crystal; space group; system; functional; result; measured
Cs2S3TeY2 (11-20) surface; #156; 10.3 Å film; vdW-DF2; calculated min. direct gap 1.463 eV; -
cobalt(III) chloride; #12; 2D form, 1 layer; HISS; "calculated min. direct gap 4.161 eV; hole eff. mass (directional harmonic avg.) 0.941 m0"; -
AlBiO6Sr2 (100) surface; #87; 11.1 Å film; r²SCAN+rVV10; calculated min. direct gap 0.467 eV; -
magnesium metagermanate ilmenite (10-11) surface; -; 4.1 Å film; TASK; calculated min. direct gap 5.070 eV; bulk MgGeO3 (Pbca): optical gap 5.68 eV (polycrystal, 295 K, diffuse reflectance)
InN3Sc2 (001) surface; #59; 9.6 Å film; HSE12; calculated min. direct gap 0.874 eV; -
silicon phosphide; #160; 2D form, 1 layer; LDA; calculated min. direct gap 2.147 eV; bulk SiP (Cmc21): band gap 1.71 eV
BiGeScTe4; #160; 2D form, 1 layer; GW (G0W0@r²SCAN); calculated min. direct gap 1.450 eV; -
PbSr2 (001) surface; #62; 10.1 Å film; r²SCAN; calculated min. direct gap 0.209 eV; -
strontium iodide; #61; -; r²SCAN+D3(BJ)-ATM; calculated min. direct gap 4.522 eV; -
barium chromate (110) surface; #141; 11.1 Å film; HSE12; calculated min. direct gap 4.401 eV; bulk BaCrO4 (Pnma): band gap 2.63 eV
ClCsHORb (010) surface; #8; 12.9 Å film; N12; calculated min. direct gap 1.780 eV; -
Cl2FRb (010) surface; #8; 9.2 Å film; HISS; calculated min. direct gap 5.146 eV; -